First-principles data

We ran SCAN on BiSnSbS4 (I-4m2) and found that its theoretical band gap is 0.0 eV.
We ran GGA-PBEsol on Zn4MgSe2Te3 (I-4m2) and found that its theoretical band gap is 1.1 eV.
When HfS2 (P63mc) is calculated with HSE06@PBE, the theoretical band gap is 2.0 eV. Experiment gives HfS2 (P-3m1) a band gap of 1.96 eV (n-type).
We ran HSEsol on TaAl2KO6 (P4mm) and found that its theoretical band gap is 1.6 eV.
When CuPt-ordered InAlP2 (R3m) is calculated with rev-vdW-DF2, the theoretical band gap is 1.3 eV. In the lab, In0.5Al0.5P (zincblende random alloy, F-43m) shows a smallest direct gap of 2.6 eV (film, low-temperature optical absorption).
When TiO2 (I41/amd) (on the lattice of HfO2) is calculated with GW (G0W0 from PBE), the theoretical band gap is 3.1 eV. In the lab, unstrained TiO2 (rutile, P42/mnm) shows a band gap of 3.1 eV.
When TaKO2S (P4/mmm) (15 GPa) is calculated with GW (G0W0 from PBE), the theoretical band gap is 1.5 eV.
We ran revTPSS on SnGeSe2 (R-3m) (+2.4% biaxial strain in the (0001) plane, other dimensions held) and found that its theoretical band gap is 0.0 eV.
We ran TASK on zinc-blende ZnS (F-43m) (-1% uniaxial strain along [111]) and found that its theoretical band gap is 3.9 eV. Experimentally, unstrained ZnS (zincblende, F-43m) has a band gap of 3.7 eV (300 K).
We ran r²SCAN on Zn3Ca2Ba2HgO8 (P4/mmm) (+0.8% [100] uniaxial strain) and found that its theoretical band gap is 0.0 eV.
We ran PBE0@PBE on SnHfZn2O6 (R3) and found that its theoretical band gap is 5.3 eV.
When GaIn2P3 (I-4m2) is calculated with GGA-PBEsol, the theoretical band gap is 0.8 eV.